We ran HISS on Sc2SbS (R3m) and found that its density of states within about 0.2 eV of the Fermi level is 0.545 states/eV per atom and its mean Fermi velocity is 3.519 10⁵ m/s.

When wolframite-type ScTaO4 (-2% uniaxial strain along [100]) is calculated with DFT (r2SCAN), the lowest optical phonon at the zone centre (negative if imaginary) is 115.8 cm⁻¹, the mean electronic relative permittivity is 4.663 and the long-wavelength refractive index (mean over directions) is 2.159.

We ran PET-MAD-S 1.6 (machine-learned potential) on In2Ga3P4Sb (R3m) (-0.8% biaxial strain in the (0001) plane) and found that its lowest optical phonon at the zone centre (negative if imaginary) is 38.90 cm⁻¹.

When YCoF6 (R-3) is calculated with DFT (r2SCAN) (remark: doubtful: the run may have ended in a false, metastable or unconverged electronic or spin state), the density of states within about 0.2 eV of the Fermi level is 0.678 states/eV per atom and the spin polarisation near the Fermi level is -100 %.

We ran HSE03 on CaMgZn2Ga (I-4m2) and found that its theoretical band gap is 0.00 eV.

We ran hybrid DFT (HSE06) on ScInS2 (R-3m) and found that its lowest optical phonon at the zone centre (negative if imaginary) is 42.55 cm⁻¹.

We ran LAK on WZr2S3Se3 (P3m1) and found that its density of states within about 0.2 eV of the Fermi level is 0.215 states/eV per atom.

We ran DFT (r2SCAN) on Ra2YMoO6 (Fm-3m) (+0.75% biaxial strain in the (001) plane) and found that its volume is 15.4 Å³/atom.

We ran PET-OMAD-S (machine-learned potential) on Nb5VMo2 (C2) and found that its formation energy is -0.05 eV/atom.

We ran r²SCAN+D3(BJ) on Zr3Te5Se (R3) (on the lattice of Pt3Te5Se) (remark: without LO-TO splitting) and found that its highest zone-center phonon is 246 cm-1.

When Cs4AuCuAs2 (C2/m) (+1.5% uniaxial strain along [100]) is calculated with DFT (r2SCAN) (remark: doubtful), the static dielectric constant is 12.3.

We ran DFT (PBEsol) on Mg4ZnCdSe6 (C2/m) (remark: doubtful) and found that its electron effective mass is 0.25 m_e.

We ran DFT (PBEsol) on YAlO3 (Imma) and found that its hole mass (harmonic mean over directions) is 0.988 m_e, its shear modulus (Hill average) is 103.6 GPa, its Young's modulus (Hill average) is 264.8 GPa, its highest zone-centre vibration of the computed cell is 756.8 cm⁻¹, its Poisson's ratio (Hill average) is 0.278 and its longitudinal speed of sound in a polycrystal is 7.899 km/s. Experimentally, YAlO3 (Pnma) has a longitudinal speed of sound of 8.127 km/s (isotropic value from measured K).

We ran DFT (PBEsol) on Ca4La4IrRu (I4/mmm) (-0.5% biaxial strain in the (001) plane) and found that its volume is 34.7 Å³/atom.

When Rb2PdF5 (P4/mmm) (+2.4% biaxial strain in the (100) plane, other dimensions held) is calculated with DFT (r2SCAN), the lowest optical phonon at the zone centre (negative if imaginary) is 43.78 cm⁻¹.

We ran hybrid DFT (HSE06) on Ni3PdC (Pm-3m) and found that its density of states within about 0.2 eV of the Fermi level is 0.507 states/eV per atom.

We ran WC on In3GaSb4 (I-42m) (remark: without LO-TO splitting) and found that its highest zone-center phonon is 208 cm-1.

We ran PET-MAD-S 1.6 (machine-learned potential) on In2AlNAs2 (P3m1) (remark: without LO-TO splitting) and found that its highest zone-center phonon is 690 cm-1.

When GaAlAsBi (P3m1) is calculated with DFT (PBEsol) (remark: metallic, and in good metals electrons carry most of the heat; the lattice part leaves out scattering by electrons, so may be too high), the lowest optical phonon at the zone centre (negative if imaginary) is 24.93 cm⁻¹, the mean lattice thermal conductivity at 300 K is 4.691 W/(m K), the lattice thermal conductivity across the c axis at 300 K is 5.765 W/(m K) and the mean lattice thermal conductivity at 300 K with a single isotope of each element is 4.706 W/(m K).

We ran DFT (PBEsol) on AuRhS2 (R-3m) and found that its bulk modulus is 121 GPa.

We ran DFT (r2SCAN) on Sr3SnSe4 (Pm-3m) and found that its theoretical band gap is 0.71 eV.

When LiCd2GaS4 (I-42m) is calculated with DFT (r2SCAN), the formation energy is -1.02 eV/atom.

When KYTe2 (R3m) is calculated with TASK, the theoretical band gap is 2.50 eV.

We ran mBEEF on AlFeO3 (Amm2) (remark: not the ground state; doubtful) and found that its formation energy is -2.34 eV/atom.

We ran DFT (PBEsol) on K2SeI4 (I4/mmm) and found that its hole mass (harmonic mean over directions) is 2.651 m_e, its shear modulus (Hill average) is 5.26 GPa, its Young's modulus (Hill average) is 13.38 GPa, its elastic constant C11 is 24.65 GPa and its elastic constant C12 is 4.88 GPa.

When LiCuSc2Se4 (I-42m) is calculated with hybrid DFT (HSE06), the lowest optical phonon at the zone centre (negative if imaginary) is 60.25 cm⁻¹.

When TaNb2Se6H3 (Cm) is calculated with r²SCAN+D3(BJ), the theoretical band gap is 1.63 eV.

We ran PET-OMat-S (machine-learned potential) on In2Al2N3Sb (Pm) (remark: without LO-TO splitting) and found that its highest zone-center phonon is 687 cm-1.

We ran AM05 on Rb4KH5 (R-3m) and found that its theoretical band gap is 2.91 eV.

When CuAgCoBr4 (I-4) (-1.5% uniaxial strain along [110]) is calculated with hybrid DFT (HSE06) (remark: without LO-TO splitting), the highest zone-center phonon is 231 cm-1.

When CdInPSe (R3m) is calculated with DFT (PBEsol), the elastic constant C13 is 37.80 GPa, the elastic constant C33 is 104.9 GPa, the elastic constant C44 is 19.66 GPa, the Poisson's ratio (Hill average) is 0.326, the longitudinal speed of sound in a polycrystal is 4.138 km/s and the transverse speed of sound in a polycrystal is 2.104 km/s.

We ran PET-MAD-S 1.6+D3(BJ) (machine-learned potential) on FrBrCl (C2/m) and found that its bulk modulus is 19 GPa.